DFT results

| formula | space group | system | experiment | method | result |
|---|---|---|---|---|---|
| Ca3Ir2C | C2/c | 193Ir Mössbauer spectrum | - | r²SCAN | isomeric shift of iridium referred to Ir metal 2.07 mm/s |
| BaSr3O4 | Pm-3m | - | - | r2SCAN + spin-orbit coupling | SOC-induced split-off energy of the valence band 0.32 eV; spin splitting ΔEVB 0.00 meV; spin-splitting coefficient αVB 0.00 eV Å; conduction-band split-off energy 0.013 eV; conduction band spin-splitting energy 0.00 meV |
| trigonal ZnNb6S8 | P-3 | - | - | r²SCAN | elastic shear modulus 61.9 GPa; Young's modulus 152 GPa; transverse contraction ratio 0.23; density 5.38 g/cm^3; bulk modulus B 91.5 GPa; A^U 0.21 |
| monoclinic VP2O7 | P21 | - | - | r2SCAN+U | local magnetic moment on V 0.82 Bohr magnetons |
| tetragonal YCoNiSi2 | I-4m2 | - | - | r²SCAN | PDOS(EF) of yttrium 4d orbitals per eV per atom of Y 0.46; PDOS(EF) of cobalt 3d orbitals per eV per atom of Co 0.51; PDOS(EF) of nickel 3d orbitals per eV per atom of Ni 0.30; PDOS(EF) of silicon 3p orbitals per eV per atom of Si 0.20 |
| orthorhombic NiPdSe | Pnma | - | - | r²SCAN | Ni 3d PDOS per atom integrated over occupied states 8.9; band center ε_3d − EF of occupied Ni states -1.98 eV; Pd 4d PDOS per atom integrated over occupied states 9.3; band center ε_4d − EF of occupied Pd states -2.82 eV; Se 4p PDOS per atom integrated over occupied states 4.4; band center ε_4p − EF of occupied Se states -5.52 eV |
| half-Heusler ErAuSn | F-43m | - | - | r²SCAN | Er 5d PDOS per atom integrated over occupied states 2.2; centre of gravity of the occupied Er 5d states with respect to the top of the valence band -2.99 eV; Au 5d PDOS per atom integrated over occupied states 9.5; centre of gravity of the occupied Au 5d states with respect to the top of the valence band -5.69 eV; Sn 5s PDOS per atom integrated over occupied states 1.4; centre of gravity of the occupied Sn 5s states with respect to the top of the valence band -7.83 eV |
| tetragonal Rh2CoSn | I4/mmm | - | saturation moment per atom 0.61 μB | r²SCAN | magnetization 0.55 T; spin polarization at the Fermi level -21 % |
| CuIrAsO6 | P-31c | - | - | r²SCAN | net spin moment 0.33 μ_B/atom |
| tetragonal Ag2MnAlTe4 | I-4 | - | - | r2SCAN+rVV10 | heat of formation -0.31 eV per atom |
| tetragonal Hf2Ni2Rh4C | I4/mmm | - | - | r²SCAN | EFG tensor eigenvalue Vzz for Hf -3.82 ×10²¹ V/m²; electric field gradient asymmetry η at the hafnium nucleus 0.00; absolute value of the nuclear quadrupole coupling constant of hafnium 311 MHz; position of the highest-frequency peak in the hafnium NQR spectrum 66.7 MHz; EFG tensor eigenvalue Vzz for Ni 2.19 ×10²¹ V/m²; electric field gradient asymmetry η at the nickel nucleus 0.00 |
| monoclinic SbNS | P21/c | - | - | r2SCAN+rVV10 shifted to the HSE06 gap | n(589 nm) nearly ⊥ bc 2.19; nb(589 nm) 2.77; principal refractive index at 589 nm (axis inclined 9° to c) 2.79 |
| trigonal LiMnPuO6 | P-31c | - | - | r2SCAN shifted to the HSE06 gap | n(E ⊥ c) at 589 nm 2.83; real part of the refractive index for E ∥ c at 589 nm 2.32 |
| triclinic C13H11NNiO6 | P-1 | - | - | r2SCAN+rVV10 | heat of formation -0.44 eV per atom |
| Ra3OsO6 | I4/m | - | - | r²SCAN | volume 17.8 Å³/atom |
| orthorhombic Hf3S | Cmcm | - | - | r²SCAN | optical reflectivity R at 450 nm 50 %; optical reflectivity R at 550 nm 55 %; optical reflectivity R at 633 nm 55 %; optical reflectivity R at 650 nm 56 % |